Calculated properties

With SG4, we obtain for neutral V(Mo) (site 3 of 3) in trigonal Mo3SnS6Se2 (space group P3m1) (36-atom supercell, elemental reference states) (remark: doubtful: it includes the strain energy of another functional's geometry) a formation energy E_f of 5.85 eV.
Calculations on Ge(Mg) in AlB2-type magnesium diboride (space group P6/mmm) (on 1 of 8 sublattice sites) with LDA yield a substitutional energy of 1.95 eV.
With PBEsol+DMFT, we obtain for B20 ruthenium monosilicide a calculated band-gap energy of 0.21 eV. Experiment gives it a band gap of 0.31 eV (activated resistivity).
With PBEsol, we obtain for cubic ZrCuGa (space group F-43m) a density of states within about 0.4 eV of the Fermi energy of 0.202 states/eV per atom.
Calculations on an orthorhombic Y3Co(001) slab (space group Pnma) (d_slab = 9.3 Å) with r2SCAN+rVV10 yield a calculated band-gap energy of 0.00 eV. As measured, bulk Y3Co (Pnma) has a band gap of 0 eV (a metal, no gap).
Calculations on a neutral Ga-on-Ru antisite in RuGaF6 (space group R-3) (32-atom cell) with HSE06 yield a calculated gap between the highest occupied and lowest unoccupied levels of 2.803 eV, a net magnetic moment of the simulation cell (spin only) of 3 Bohr magnetons and a max. atomic spin moment m_s of 0.746 Bohr magnetons.
Calculations on Bi(As) (next to 3 Pd and 6 Zr) in trigonal ZrPdAs (space group P31m) (on 1 of 9 sublattice sites) with r2SCAN (remark: doubtful: the average over energy may be far from the value at the Fermi level itself, and can even change the other way) yield a density of states within about 0.4 eV of the Fermi energy of 0.580 states/eV per atom.
With r2SCAN0+SOC, we obtain for neutral V(Se) in orthorhombic WSSe (space group Pmma) (supercell of 24 atoms) a calculated maximum bandgap in the neighbourhood of the Fermi energy of 1.269 eV and a calculated gap between the highest occupied and lowest unoccupied levels of 1.269 eV. As measured, WSSe (P3m1) has an optical gap of 1.84 eV (film, 1 layer, photoluminescence band centre).
With v2-sregTM, we obtain for the (11-20) surface of GaAl3N3As (space group P3m1) (6.5 Å film) a calculated band-gap energy of 0.97 eV.
Calculations on tetragonal Sn2TiO4 (space group P42/mbc) with BLYP (remark: doubtful: it includes the strain energy of another functional's geometry) yield a formation energy of -2.12 eV/atom.
With PBEsol, we obtain for Hf2TaRh3Zn6 (space group Cmm2) a density of states within about 0.4 eV of the Fermi energy of 0.536 states/eV per atom, a G_Hill of 57.58 GPa, an E_VRH of 152.3 GPa, a highest Gamma-point phonon wavenumber of the calculated cell of 206.2 cm^-1, a TaRhZn2–HfRhZn2 mixing energy (P4mm endmembers as reference) of 8.511 meV per atom and a Voigt-Reuss-Hill Poisson ratio ν_VRH of 0.323.
Calculations on monoclinic Hf4Nb3C7 (space group C2/m) with PET-MAD-S 1.6 (machine-learned potential) yield an average volume per atom of 11.8 Å3/atom.
With rev-vdW-DF2, we obtain for the (010) surface of La2GaAl5 (space group Amm2) (6.6 Å film) a calculated band-gap energy of 0.00 eV.
With mBEEF, we obtain for trigonal Cd7HgSe7Te (space group P3m1) a formation energy of -0.60 eV/atom.
With HSE06, we obtain for tetragonal tripotassium vanadate (K3VO4) (space group I-42m) an average volume per atom of 20.3 Å3/atom. In experiments on it, the volume is 17.82 Å³/atom (diffraction).
With r2SCAN+D3(BJ), we obtain for monoclinic Bi3Te4 (space group C2/m) (remark: doubtful: the k-mesh, or the interpolation on it, may be too coarse) a unit-cell parameter a of 7.820 Å, a b lattice parameter of 4.632 Å and a cell parameter along the c axis of 13.60 Å.
Calculations on rhombohedral Hf4TiV2N7 (space group R3m) with HSE06 (remark: not the ground state; doubtful) yield a density of states within about 0.4 eV of the Fermi energy of 0.341 states/eV per atom.
With SOGGA11, we obtain for Nb(Ta) in triclinic Ta2Pt3S2Se8 (space group P-1) (on 1 of 4 sublattice sites) (remark: doubtful: it includes the strain energy of another functional's geometry) a substitutional energy of -0.10 eV.
Calculations on neutral V(Ti) (next to 6 N) in rhombohedral Ti4NbCN4 (space group R-3m) (supercell of 40 atoms) with PBEsol yield a density of states within about 0.4 eV of the Fermi energy of 0.331 states/eV per atom.
Calculations on P(Si) (site 2 of 4) in monoclinic Sn2Si2Ge3 (space group Cm) (on 1 of 12 sublattice sites) with HSE06 (remark: doubtful: it includes the strain energy of another functional's geometry) yield a substitutional energy of 0.25 eV.
Calculations on a sheet of Cu2SnBr6 (space group R-3) (3 layers) with LDA yield an E_vac − E_VBM of 6.10 eV.
Calculations on a monoclinic Bi2InS4I(010) slab (space group C2/m) (d_slab = 9.8 Å) with PBEsol yield a γ_surf of 0.43 J m-2.
With MACE-MPA-0 (machine-learned potential), we obtain for a neutral Co-on-Al antisite (site 2 of 2) in TiCo4Al3 (space group I4/mmm) (32-atom cell, from the pure elements) a formation energy E_f of 1.76 eV.
Calculations on Fe2SiGe (space group P4/mmm) with RPA@r2SCAN yield a FeSi–FeGe mixing energy (Pm-3m endmembers as reference) of 22.48 meV per atom.